1. CoAlNi<sub>2</sub> (space group R3m): GGA-PBE volume 12 Å³ per atom
2. CoAgAl<sub>2</sub> (space group P4/mmm): SevenNet-l3i5 (machine-learned potential) volume 14 Å³ per atom
3. ordered Ga<sub>0.75</sub>Al<sub>0.25</sub>As (space group Amm2), -4.5% axial strain in the [001] direction: GFN1-xTB (tight binding) volume 23 Å³ per atom
4. ordered Ga<sub>0.5</sub>Al<sub>0.5</sub>N (space group Cm): r2SCAN+D3(BJ) volume 11 Å³ per atom
5. WTiO<sub>4</sub> (space group Cmmm), +2% axial strain in the [010] direction: GGA-PBEsol volume 11 Å³ per atom
6. beta-chromium(III) phosphate, under biaxial strain of +1.5% in the (001) plane: r²SCAN (remark: not the ground state) volume 10 Å³ per atom; vs lab value: unstrained CrPO4 (Imma): volume 11.74 Å³/atom (diffraction)
7. Hf<sub>3</sub>MoC<sub>4</sub> (space group R-3m): PET-MAD-S 1.6 (machine-learned potential) volume 12 Å³ per atom
8. GeSiCSn (space group Cm), +1% axial strain in the [001] direction: PET-MAD-S 1.6 (machine-learned potential) volume 18 Å³ per atom
9. ordered Sc<sub>0.5</sub>In<sub>0.5</sub>N (space group P4/mmm), at 3 GPa: MS2 volume 12 Å³ per atom
10. TaSiC2 (space group P63mc), at 6 GPa: PET-OMat-S (machine-learned potential) volume 12 Å³ per atom
11. CsRb<sub>3</sub>H<sub>2</sub>Br<sub>2</sub> (space group I4/mmm): SevenNet-0 (machine-learned potential) volume 42 Å³ per atom
12. PdAu (space group R-3m), under biaxial strain of -1% in the (0001) plane: PET-MAD-S 1.6 (machine-learned potential) volume 16 Å³ per atom